r2SCAN meta-GGA run on Ag2Sn2Sr (I4/mmm, tetragonal) finished: ρλ figure of merit for c-axis transport = 12.06 10⁻¹⁶ Ω m²
MACE-MPA-0 (machine-learned potential) run on MoSi6TiZr (P2, monoclinic) finished: V/N = 14.7 A^3/atom
r2SCAN meta-GGA run on GeO8Zr3 (P-43m, cubic) finished: V/N = 10.8 A^3/atom; vs experiment: GeO8Zr3 (I-42m): volume = 10.91 Å³/atom (diffraction)
DFT-LDA run on GeSiSrZn2 (Fmm2, orthorhombic) finished: electronic DOS in a window of about ±0.4 eV centered on the Fermi energy = 0.227 states/eV per atom
r2SCAN meta-GGA run on Fe3Ge (Pm-3m), -3% uniaxial strain along [111], other dimensions held finished: magnetization M = 1.93 μB per atom; vs experiment: unstrained Fe3Ge (Pm-3m): net moment = 1.65 μB/atom (by magnetisation measurements)
HSE06 hybrid DFT run on Ag2ZrF6 (P-31m) finished: lowest Γ-point phonon frequency excluding acoustic modes (imaginary reported as negative) = 31.12 cm⁻¹
r2SCAN+D4 run on ordered Rb2Se0.5Te0.5 (R-3m, rhombohedral), -3.6% equibiaxial strain in (11-20) finished: lowest Γ-point phonon frequency excluding acoustic modes (imaginary reported as negative) = 31.51 cm⁻¹, mean high-frequency relative permittivity = 3.202, polarization-averaged long-wavelength refractive index = 1.789
r2SCAN meta-GGA run on CrV4 (R-3m, rhombohedral) finished: lattice parameter a = 4.152 Å, c-axis length = 12.87 Å, ρ_calc = 6.635 g/cm3, mean nearest-neighbor separation = 2.512 Å
r2SCAN meta-GGA run on ordered Ti1.5Hf0.5CN (Cmmm, orthorhombic) finished: ρ_calc = 7.463 g/cm3, mean nearest-neighbor separation = 2.156 Å, lattice parameter a = 6.192 Å, b lattice parameter = 8.675 Å, c-axis length = 3.100 Å, mean bond length between the Hf site and its 6 nearest neighbours = 2.221 Å
DFT-LDA run on BaF6Si (R-3m, rhombohedral), +3% [0001] uniaxial strain finished: computed direct gap Eg,dir = 7.575 eV
HSE06 hybrid DFT run on LaO4Sc3Se4 (C2, monoclinic) finished: directional harmonic mean hole mass ⟨1/mh*⟩⁻¹ = 0.355 m0
DD-RSH-CAM run on O4Zn2Zr (C2/m, monoclinic) finished: computed bandgap = 6.06 eV
r2SCAN meta-GGA run on Ni10SbSn (C2/m, monoclinic) finished: V/N = 11.8 A^3/atom
SevenNet-l3i5 (machine-learned potential) run on SSc3Se2 (Cmcm, orthorhombic) finished: E_form = -1.67 eV atom⁻¹
DFT (PBEsol) run on O5RbSr2Ta (Immm, orthorhombic) finished: V/N = 15.8 A^3/atom
PET-OMat-S (machine-learned potential) run on ordered Al0.5Ga0.5N (P-4m2, tetragonal), superlattice with 2/2 periodicity finished: V/N = 11.2 A^3/atom
PBEsol+D3 run on F6NO2P (Cmmm, orthorhombic) (remark: doubtful: it relaxed to a cell whose proportions differ from the given one's by over 8%) finished: lowest Γ-point phonon frequency excluding acoustic modes (imaginary reported as negative) = 21.84 cm⁻¹
rev-vdW-DF2 run on CuMgRbSe2 (Cmme, orthorhombic) finished: computed direct gap Eg,dir = 2.077 eV
r2SCAN meta-GGA run on AuBaSiZn2 (I4mm, tetragonal) finished: bulk resistivity at room temperature = 21.4 micro-ohm cm
optB86b-vdW run on Au (Fm-3m), +0.75% uniaxial strain along [111] (remark: doubtful: the k-mesh, or the interpolation on it, may be too coarse) finished: total energy per atom referenced to zero strain = -0.086 meV atom⁻¹, longitudinal stress in uniaxial tension (+) or compression (−) = 0.032 GPa
HSE06 hybrid DFT run on InGaO3 (R3c), -0.75% biaxial strain in the (0001) plane finished: computed direct gap Eg,dir = 3.571 eV; vs experiment: unstrained InGaO3 (β-Ga2O3 type, C2/m): band gap = 3.3 eV (approximate)
DFT (PBEsol) run on NbO4P (I41/a, tetragonal) finished: lowest Γ-point phonon frequency excluding acoustic modes (imaginary reported as negative) = -142.2 cm⁻¹
r2SCAN meta-GGA run on Mg2S3Se2Sn3 (R-3m, rhombohedral) (remark: without LO-TO splitting) finished: maximum zone-center phonon frequency (no LO-TO splitting) = 301 cm⁻¹
DFT (PBEsol) run on AgVO3 (R-3c) finished: lowest Γ-point phonon frequency excluding acoustic modes (imaginary reported as negative) = -446.1 cm⁻¹
DFT (PBEsol) run on AgAlZr2 (I4/mmm, tetragonal), with the lattice vectors of Zr2ZnAl finished: electronic DOS in a window of about ±0.2 eV centered on the Fermi energy = 0.854 states/eV per atom, mean Fermi velocity ⟨vF⟩ = 4.245 10⁵ m/s, Drude plasma energy ħω_p averaged over directions = 5.072 eV, in-plane Drude plasma frequency = 5.532 eV, c-axis Drude plasma frequency = 3.995 eV, orientationally averaged ρλ figure of merit = 9.535 10⁻¹⁶ Ω m²
DFT (PBEsol) run on As2CaMgRb2 (P-4m2, tetragonal), with the lattice vectors of Rb2CaMgSb2 (remark: without LO-TO splitting) finished: maximum zone-center phonon frequency (no LO-TO splitting) = 217 cm⁻¹
DFT-LDA run on PdRu2Si2 (P4/mbm, tetragonal) finished: E_form = -0.52 eV atom⁻¹
PET-MAD-S 1.6 (machine-learned potential) run on Al2As4Ca3 (C2/c, monoclinic), +2.4% equibiaxial strain in (010) (remark: without LO-TO splitting) finished: maximum zone-center phonon frequency (no LO-TO splitting) = 357 cm⁻¹
r2SCAN meta-GGA run on BaBiFMg (P4/nmm, tetragonal), +2% equibiaxial strain in (001) (remark: without LO-TO splitting) finished: maximum zone-center phonon frequency (no LO-TO splitting) = 263 cm⁻¹
DFT-LDA run on delafossite CuGaO2 (R-3m) (remark: doubtful: it includes the strain energy of another functional's geometry) finished: E_form = -1.53 eV atom⁻¹
HSE06 hybrid DFT run on F4La2SrTe2 (I4/mmm, tetragonal) finished: computed direct gap Eg,dir = 1.359 eV
DFT (PBEsol) run on CoNiTe2O2 (P4mm), -1.2% biaxial strain in the (001) plane (remark: without LO-TO splitting) finished: maximum zone-center phonon frequency (no LO-TO splitting) = 613 cm⁻¹